Q: What does r2SCAN give for Zn2Pt2SnO8 [Cmc21]?
A: The lattice thermal conductivity in its best direction at 300 K by the Boltzmann equation in r2SCAN is 14.86 W/(m K).

Task: estimate the r2SCAN result for pyrite-type RuS$_2$ [Pa$\bar{3}$, #205] (temperature: 300).
Answer: lattice thermal conductivity in its best direction at 300 K by the Boltzmann equation in r2SCAN 29.22 W/(m K), mean lattice thermal conductivity with one isotope of each element at 300 K by the Boltzmann equation in r2SCAN 31.66 W/(m K), share of the heat-carrying phonons' scattering that is by four-phonon collisions at 300 K by the Boltzmann equation in r2SCAN 2.0 %, free path beyond which half of the heat is carried at 300 K by the Boltzmann equation in r2SCAN 102.4 nm, lattice thermal conductivity along a at 300 K by the Boltzmann equation in r2SCAN 29.22 W/(m K) and lattice thermal conductivity along b at 300 K by the Boltzmann equation in r2SCAN 29.22 W/(m K)
In the lab, it shows a thermal conductivity of 20 W/(m K) (polycrystal, 300 K).

Q: What does r2SCAN give for RhSnSbO$_6$ [P4$_2$nm, #102] (temperature: 300)?
A: The lattice thermal conductivity in its best direction at 300 K by the Boltzmann equation in r2SCAN is 43.56 W/(m K), the mean lattice thermal conductivity with one isotope of each element at 300 K by the Boltzmann equation in r2SCAN is 35.59 W/(m K), the share of the heat-carrying phonons' scattering that is by four-phonon collisions at 300 K by the Boltzmann equation in r2SCAN is 5.7 %, the free path beyond which half of the heat is carried at 300 K by the Boltzmann equation in r2SCAN is 98.0 nm, the lattice thermal conductivity along a at 300 K by the Boltzmann equation in r2SCAN is 29.90 W/(m K) and the lattice thermal conductivity along b at 300 K by the Boltzmann equation in r2SCAN is 29.90 W/(m K).

Q: What does r2SCAN give for AlAsO$_4$ [Cmmm, #65] (temperature: 300)?
A: The lattice thermal conductivity in its best direction at 300 K by the Boltzmann equation in r2SCAN is 68.13 W/(m K), the mean lattice thermal conductivity with one isotope of each element at 300 K by the Boltzmann equation in r2SCAN is 49.62 W/(m K), the share of the heat-carrying phonons' scattering that is by four-phonon collisions at 300 K by the Boltzmann equation in r2SCAN is 3.3 %, the free path beyond which half of the heat is carried at 300 K by the Boltzmann equation in r2SCAN is 67.9 nm, the lattice thermal conductivity along a at 300 K by the Boltzmann equation in r2SCAN is 53.41 W/(m K) and the lattice thermal conductivity along b at 300 K by the Boltzmann equation in r2SCAN is 27.01 W/(m K).